Calculated properties

## WMo3S3Te5 in Pm, +1.6% biaxial strain in the (001) plane
HSE06@PBE results
theoretical band gap Eg: 1.0 eV

## aluminium tantalate (AlTaO4) in #36
PBEsol0 results
theoretical smallest valence-to-conduction band gap at the same k-point: 5.606 eV

## perovskite potassium magnesium hydride, -0.75% biaxial strain parallel to (001)
r²SCAN results
theoretical smallest valence-to-conduction band gap at the same k-point: 5.335 eV

## Cr2CaGeO6 in #9
PBE+U results
maximum site-projected spin moment: 2.960 μB

## half-Heusler HfCoBi in F-43m
GGA-PBEsol results
density ρ: 13.01 g/cm^3
mean nearest-neighbour distance: 2.645 angstrom
unit-cell parameter a: 6.109 angstrom
mean bond length between the Hf site and its 4 nearest neighbours: 2.645 angstrom

## boron nitride (BN) in #216, -2% biaxial strain parallel to (001)
GW (G₀W₀@LDA) results
theoretical smallest valence-to-conduction band gap at the same k-point: 10.98 eV
experiment: BN (hexagonal (layered), P63/mmc): smallest direct gap = 6.42 eV (film, 300 K, photocurrent excitation spectroscopy)

## nickel trialuminide (NiAl3) in #44, fixed TiAl3 cell
GGA-PBE results
electronic density of states near the Fermi level (within about 0.2 eV): 0.537 states/eV per atom
mean magnitude of the group velocity on the Fermi surface: 6.811 10⁵ m/s
direction-averaged Drude plasma frequency: 7.319 eV
bulk resistivity × MFP, directional mean: 7.726 10⁻¹⁶ Ω m²

## indium gallium aluminum nitride In2GaAl5N8 in #156, -0.8% biaxial strain parallel to (0001)
PET-MAD-S 1.6 (machine-learned potential) results
volume per atom: 12 A^3/atom

## cesium gold selenide CsAu4Se3 in #123
r²SCAN results
density of states at the Fermi level: 0.361 states/eV per atom

## intermetallic CoCu in #67
EAM (force field) results
min. optical phonon freq. at Γ (imag. as negative): -63.20 cm^-1

## spinel cadmium indate in #227, ε = +1.5% along [110], all other strain components zero
GGA-PBE results
mean nearest-neighbour distance: 2.225 angstrom
minimum distance from Cd to its nearest neighbors: 2.244 angstrom
first-shell Cd bond distance (max.): 2.253 angstrom

## yttrium gallium aluminum nitride YGaAlN3 in #8
HSE06@PBE results
theoretical band gap Eg: 3.7 eV